InVO4 [Cmcm], +1.6% uniaxial strain along [100], other dimensions held
functional: r²SCAN
remark: without LO-TO splitting
highest phonon wavenumber at q = 0 (without LO–TO splitting): 941 cm-1
lab value: unstrained InVO4 (Cmcm): highest zone-centre phonon 918 cm⁻¹ (Raman)

LiBeAs [P6_3mc]
functional: HSE06
computed direct band gap: 2.489 eV

BaCdO2 [R-3m]
functional: PBE0
computed Eg: 3.63 eV

YLuO3 [Pnma]
functional: PBEsol
lowest zone-center optical phonon frequency (negative if imaginary): -53.68 cm-1
direction-averaged optical dielectric constant: 4.528
mean long-wavelength refractive index: 2.128

Ag2ZnO4 [I4_1/a]
functional: PBEsol
remark: without LO-TO splitting
highest phonon wavenumber at q = 0 (without LO–TO splitting): 597 cm-1

TlCdRhCl6 [P312]
functional: optB88-vdW
bulk modulus B: 23 GPa

Mg2PtAuGa [C2/c]
functional: rev-vdW-DF2
remark: doubtful: it includes the strain energy of another functional's geometry
formation energy from the elements: -0.60 eV/atom

Cd2Cu5O7 [R3m]
functional: r²SCAN
mean atomic volume: 12.4 Å³ per atom

CsPN2 [Fd-3m]
functional: rVV10
computed Eg: 2.08 eV

Nb2Pd [I4/mcm], -0.8% biaxial strain in the (001) plane
functional: r²SCAN
density of states N(E) averaged over approximately EF ± 0.2 eV: 1.034 states/eV per atom
strain energy: 2.407 meV atom⁻¹
average of the two in-plane principal stresses (tension taken as positive): -2.962 GPa

ZrSnSe4 [P-1]
functional: HSE06+D3(BJ)
computed Eg: 0.00 eV

PbSi4C4Sn [P3m1], on the lattice of GeSi4C4Sn
functional: optB88-vdW
density of states N(E) averaged over approximately EF ± 0.2 eV: 0.351 states/eV per atom

IrB [P-6m2]
functional: HSE06
mean atomic volume: 10.6 Å³ per atom

ZnAl2O4 spinel [Fd-3m], -1% biaxial strain in the (001) plane
functional: rigid-ion Morse (force field)
strain energy: 1.372 meV atom⁻¹
average of the two in-plane principal stresses (tension taken as positive): -2.396 GPa

WC-type HfS
functional: r²SCAN
mean atomic volume: 17.1 Å³ per atom

Ca2Cu4Te3Se [Cm], at 3 GPa
functional: r²SCAN
remark: without LO-TO splitting
highest phonon wavenumber at q = 0 (without LO–TO splitting): 222 cm-1